Simulation summary

1. MgCd<sub>3</sub>Pd<sub>6</sub>Si<sub>2</sub> [R3m, no. 160]: PBEsol calculated energy band gap 0.00 eV
2. CdPbF<sub>6</sub> [R-3, no. 148], constrained to the CdRhF<sub>6</sub> lattice: HSE06 calculated energy band gap 4.53 eV
3. CdHgZn<sub>2</sub>Te<sub>4</sub> [Cm, no. 8], +2% [100] uniaxial strain: PBEsol calculated energy band gap 0.33 eV
4. Au<sub>2</sub>CdHfSe<sub>2</sub>Te<sub>2</sub> [Fmm2, no. 42]: DD-PBE0 calculated energy band gap 0.92 eV
5. KNa<sub>2</sub>ZnH<sub>5</sub> [Immm, no. 71], (001) in-plane biaxial strain of -1%: PBEsol calculated energy band gap 0.68 eV
6. MgSr<sub>2</sub>Zn [Fm-3m, no. 225], constrained to the MgLa<sub>2</sub>Zn lattice: HSE06 calculated energy band gap 0.00 eV
7. Ta<sub>4</sub>Au [Fmmm, no. 69], -3% biaxial strain parallel to (010), zero out-of-plane strain: HSE06 calculated energy band gap 0.00 eV
8. InGa<sub>3</sub>P<sub>3</sub>As [Amm2, no. 38], +1% uniaxial deformation along [001], cell otherwise fixed: LDA calculated energy band gap 0.63 eV
9. HgCN2 [P21/c], +1.5% biaxial strain in the (010) plane: HSE06 calculated energy band gap 3.28 eV
10. ε1-Cu3Ge [Pmmn], -0.75% biaxial strain in the (001) plane: HSE06 calculated energy band gap 0.00 eV
11. GeGaSbSe [P3m1, no. 156]: rVV10 (remark: doubtful: the gap is so narrow that the bands may be crossed or inverted) calculated energy band gap 0.04 eV
12. PbGeSi<sub>4</sub> [Cm, no. 8]: HSE06 calculated energy band gap 0.48 eV
13. ReSSe [P-3m1]: optB88-vdW calculated energy band gap 0.00 eV; vs experiment: ReSSe (alloy, P-1): optical gap = 1.39 eV (exciton peak in optical absorption)
14. SrZnBiH [P3m1, no. 156]: HSE06 calculated energy band gap 1.06 eV
15. AgTlGeSe4 [I-4], on the lattice of AgInGeSe4: rev-vdW-DF2 calculated energy band gap 0.28 eV
16. InGa<sub>2</sub>Al<sub>2</sub>N<sub>5</sub> [Cm, no. 8]: evGW@r2SCAN calculated energy band gap 3.14 eV
17. LiO<sub>4</sub>Cl [I-42m, no. 121]: DD-PBE0 calculated energy band gap 10.89 eV
18. GdCo<sub>3</sub>B<sub>2</sub> [P6/mmm, no. 191]: HISS calculated energy band gap 0.00 eV
19. AgYSn<sub>2</sub> [P4/mmm, no. 123], constrained to the MgYSn<sub>2</sub> lattice: LDA calculated energy band gap 0.00 eV
20. chalcopyrite AgGaS2 [I-42d], -1.5% uniaxial strain along [001]: HSE06 calculated energy band gap 2.26 eV; vs experiment: unstrained AgGaS2 (I-42d): band gap = 2.56 eV
21. Ca<sub>2</sub>PdH<sub>4</sub> [I4/mmm, no. 139]: r2SCAN calculated energy band gap 0.49 eV
22. Hg2ZnSe3 [P3m1], at 8 GPa: HSE06 calculated energy band gap 0.59 eV
23. Cd<sub>3</sub>Se<sub>2</sub>Te [I-4m2, no. 119]: r2SCAN calculated energy band gap 0.92 eV
24. Ga<sub>2</sub>Al<sub>2</sub>N<sub>3</sub>P [Cmm2, no. 35], +1.5% biaxial strain parallel to (001), zero out-of-plane strain: TPSSh calculated energy band gap 0.73 eV